crystal; space group; case; functional; remark; result; experiment
Cu₃NdNi₄O₁₂; No. 148; -; r2SCAN; -; bulk modulus B_0 212 GPa; -
LiTiZn₂; No. 225; -; r2SCAN; -; bulk modulus B_0 76 GPa; -
DySF (dysprosium fluorosulfide); No. 129; -; r2SCAN+rVV10; 4f levels left out; calculated electronic band gap 1.64 eV; -
Au₆Cd₁₂Hg₂Pd₅Rh₂; No. 65; (010) facet; RPBE; relaxed again to a volume 10% larger than its try's; DFT (RPBE) adsorption energy for O* 2.63 eV; -
Co₅Ni₁₀OsTe₃₂; No. 12; -; r2SCAN; -; calculated electronic band gap 0.00 eV; -
312 MAX phase C₂SnTi₃; -; (101̄0) facet; r2SCAN; -; vacuum work function 3.90 eV; -
As₂₈MgSi₂₄; No. 12; -; r2SCAN+rVV10, with faces that a learned potential relaxed and DFT didn't; -; formation energy of a 5 nm nanoparticle from MLIP-relaxed slabs (no DFT relaxation) 0.021 eV atom⁻¹; -
SiSbAs; Pbam; -; r2SCAN; -; "G 14 GPa; Young modulus 32 GPa"; -
F₃H₃HgO; No. 161; -; r2SCAN+rVV10; -; bulk modulus B_0 58 GPa; -
Mn₄O₉Sb₂; No. 60; -; r2SCAN+U; -; formation enthalpy -1.86 eV atom⁻¹; -
Dy₂O₃ (dysprosia); No. 164; -; r2SCAN; 4f levels left out; calculated electronic band gap 4.71 eV; Dy2O3 (Ia-3): band gap = 5.0 eV
B₇Nb₃Pt₂; No. 164; (0001) facet; r2SCAN; -; surface energy 1.15 J/m²; -
CuIn2AsS2; I-4m2; -; r2SCAN; -; "density ρ 5.08 g/cm3; formation energy with respect to competing phases 34 meV/atom; E_coh per atom 3.43 eV atom⁻¹"; -
Bi₂NiY₅; No. 62; (001) facet, treated as non-magnetic; PBEsol; -; vacuum work function 2.97 eV; -
H₆K₂LiY; No. 225; -; r2SCAN; -; formation enthalpy -0.36 eV atom⁻¹; -
BP (boron phosphide); No. 136; -; r2SCAN; -; volume per atom 12.3 A^3/atom; BP (F-43m): volume = 11.68 Å³/atom (diffraction)